formula & space group & system & method & remark & result & expt. \\
\hline
NaBiZr2O6 & R3 & - & HSE06 & - & theoretical maximum gap around the Fermi energy 4.568 eV; theoretical electronic gap between occupied and empty levels 4.568 eV & - \\
α-TeO2 & P41212 & Te-site Y, 1 out of 8 & HSE06 & - & theoretical maximum gap around the Fermi energy 3.899 eV; theoretical electronic gap between occupied and empty levels 0.000 eV & undoped TeO2 (α, P41212): optical gap = 3.75 eV \\
antiferrodistortive SrTiO3 & - & - & DD-RSH-CAM & - & theoretical maximum gap around the Fermi energy 4.232 eV; theoretical electronic gap between occupied and empty levels 4.232 eV & band gap = 3.22 eV (perovskite, single crystal, 8 K, photoluminescence) \\
ScAgTe2 & R3m & - & DD-RSH-CAM & - & theoretical maximum gap around the Fermi energy 1.188 eV; theoretical electronic gap between occupied and empty levels 1.188 eV & - \\
Cr2TiO4 & Fddd & - & PBEsol & - & theoretical maximum gap around the Fermi energy 0.616 eV; theoretical electronic gap between occupied and empty levels 0.616 eV & - \\
AsNbO4 & P21 & neutral O vacancy (site 2 of 4), 24-atom cell & GW (G0W0@r2SCAN) & - & theoretical maximum gap around the Fermi energy 3.054 eV; theoretical electronic gap between occupied and empty levels 3.054 eV & - \\
MgAl2O4 spinel & Fd-3m & Sr substituting for Mg, 1 in 8 & r2SCANh & - & theoretical maximum gap around the Fermi energy 6.536 eV; theoretical electronic gap between occupied and empty levels 6.536 eV & - \\
Cs2GeSe4 & P-1 & neutral Se vacancy (site 1 of 3), periodic cell with 28 atoms & DD-RSH-CAM & - & theoretical maximum gap around the Fermi energy 3.225 eV; theoretical electronic gap between occupied and empty levels 3.225 eV & - \\
chalcostibite CuSbS2 & - & Sb-site Ga, 1 out of 8 & HSE06 & - & theoretical maximum gap around the Fermi energy 1.553 eV; theoretical electronic gap between occupied and empty levels 1.553 eV & CuSbS2 (Pnma): optical gap = 1.5 eV (surface oxidised to antimony oxide, optical measurements) \\
Zr2Br3Cl3 & P-62m & Cl-site F, 1 out of 9 & HSE06+D3(BJ) & - & theoretical maximum gap around the Fermi energy 1.802 eV; theoretical electronic gap between occupied and empty levels 1.033 eV & - \\
Th3P4-type Zr3N4 & - & N-site Br, 1 out of 16 & HSE06 & - & theoretical maximum gap around the Fermi energy 1.913 eV; theoretical electronic gap between occupied and empty levels 0.000 eV & undoped Zr3N4 (cubic Th3P4 type, I-43d): band gap = 1.6 eV (direct; spectroscopy combined with theory, soft X-ray spectroscopy) \\
RbZn2BO3Br2 & R32 & - & HSE06 & - & theoretical maximum gap around the Fermi energy 5.354 eV; theoretical electronic gap between occupied and empty levels 5.354 eV & optical gap = 5.79 eV (UV absorption edge) \\
Cs2LiPO4 & Cmc21 & Li-site Pt, 1 out of 4 & HSE06 & - & theoretical maximum gap around the Fermi energy 2.588 eV; theoretical electronic gap between occupied and empty levels 2.260 eV; total spin moment per cell 1 μ_B; maximum atom-resolved spin moment 0.608 μ_B & - \\
TeOSe & P21/m & Se-site Sb, 1 out of 8 & DSH & doubtful & theoretical maximum gap around the Fermi energy 0.863 eV & - \\
BiSbTe2Se & - & neutral antisite Se on the Te sublattice (site 1 of 4) in a sheet, periodic cell with 20 atoms & PBEsol+D3(BJ) & - & theoretical maximum gap around the Fermi energy 0.717 eV; theoretical electronic gap between occupied and empty levels 0.717 eV & - \\
Ca5VO6 & C2/m & - & HISS & not the ground state & theoretical maximum gap around the Fermi energy 3.728 eV; theoretical electronic gap between occupied and empty levels 3.728 eV; maximum atom-resolved spin moment 2.501 μ_B & - \\
A-type Y2O3 & - & Y-site Bi, 1 out of 12 & HSE06 & - & theoretical maximum gap around the Fermi energy 4.799 eV; theoretical electronic gap between occupied and empty levels 4.799 eV & undoped Y2O3 (Ia-3): band gap = 5.6 eV (approximate value) \\
tetragonal AgInS2 & - & In-site Ru, 1 out of 8 & r2SCAN+rVV10 & - & theoretical maximum gap around the Fermi energy 0.603 eV; theoretical electronic gap between occupied and empty levels 0.000 eV & undoped AgInS2 (chalcopyrite, I-42d): band gap = 1.9 eV (298 K, low-temperature form) \\
InPO4 & I41/amd & - & DD-r2SCANH & - & theoretical maximum gap around the Fermi energy 6.965 eV; theoretical electronic gap between occupied and empty levels 6.965 eV & InPO4 (orthorhombic, Cmcm): band gap = 4.5 eV \\
CuGaO2 & Pna21 & In substituting for Ga, 25% In & optB86b-vdW & - & theoretical maximum gap around the Fermi energy 0.214 eV; theoretical electronic gap between occupied and empty levels 0.214 eV & undoped CuGaO2 (Pna21): band gap = 1.47 eV (powder, diffuse reflectance absorption edge) \\
SiGe & P4122 & neutral antisite Si on the Ge sublattice, periodic cell with 64 atoms & LDA & - & theoretical maximum gap around the Fermi energy 0.344 eV; theoretical electronic gap between occupied and empty levels 0.344 eV & Si0.5Ge0.5 (alloy, amorphous): optical gap = 1.43 eV (film, hydrogenated a-Si,Ge:H, about 50 at.% Ge, magnetron sputtered, Tauc plot) \\
MgHgTe2 & P3m1 & Mg-site Ag, 1 out of 9 & HSE06 & - & theoretical maximum gap around the Fermi energy 0.913 eV; theoretical electronic gap between occupied and empty levels 0.000 eV & - \\
YSc2AlO6 & R3 & neutral Cu interstitial, 40-atom cell & MGGAC & - & theoretical maximum gap around the Fermi energy 1.879 eV; theoretical electronic gap between occupied and empty levels 0.825 eV & - \\
Li4NbFe3O12 & P2 & neutral Fe vacancy (site 2 of 3), 40-atom cell & HISS & not the ground state; doubtful & theoretical maximum gap around the Fermi energy 0.813 eV & - \\
MgZn3SSe3 & Cm & Mg-site Au, 1 out of 4 & HSE06 & - & theoretical maximum gap around the Fermi energy 1.757 eV; theoretical electronic gap between occupied and empty levels 0.000 eV; total spin moment per cell 1 μ_B; maximum atom-resolved spin moment 0.230 μ_B & - \\
MgCd6ZnS8 & P-42m & neutral Mg-on-Cd antisite (site 1 of 3), 32-atom cell & DD-RSH-CAM & - & theoretical maximum gap around the Fermi energy 3.025 eV; theoretical electronic gap between occupied and empty levels 3.025 eV & - \\
La2PbSnO6 & R3 & neutral Pb vacancy, periodic cell with 40 atoms & r2SCAN & - & theoretical maximum gap around the Fermi energy 1.661 eV; theoretical electronic gap between occupied and empty levels 1.266 eV & - \\
SrB4O7 & Pmn21 & N substituting for O (site 3 of 4), 1 in 28 & HSE06 & - & theoretical maximum gap around the Fermi energy 5.262 eV; theoretical electronic gap between occupied and empty levels 3.084 eV; total spin moment per cell 1 μ_B; maximum atom-resolved spin moment 0.506 μ_B & undoped SrB4O7 (orthorhombic Pmn21): optical gap = 10.33 eV (optical absorption edge) \\
Mg2Zn3O5 & Cm & Al substituting for Zn (site 1 of 2), 1 in 9 & PBEsol & doubtful: it relaxed to a cell whose proportions differ from the given one's by over 8% & theoretical maximum gap around the Fermi energy 1.341 eV; theoretical electronic gap between occupied and empty levels 0.000 eV & Zn0.6Mg0.4O (alloy, wurtzite, P63mc): optical gap = 4.35 eV (film, 298 K, direct-gap plot, excitonic edge, barrier layer, optical transmittance) \\
MgZrSi2O7 & C2 & neutral Cu interstitial defect, periodic cell with 33 atoms & MS1 & - & theoretical maximum gap around the Fermi energy 2.214 eV; theoretical electronic gap between occupied and empty levels 0.515 eV & - \\
CsKCl2F2 & I4mm & Cs-site Rb, 1 out of 5 & DD-RSH-CAM & - & theoretical maximum gap around the Fermi energy 7.615 eV; theoretical electronic gap between occupied and empty levels 7.615 eV & - \\
TlPS3 & Immm & neutral S vacancy (2-fold site), periodic cell with 40 atoms & HSE06 & - & theoretical maximum gap around the Fermi energy 2.799 eV; theoretical electronic gap between occupied and empty levels 2.799 eV & - \\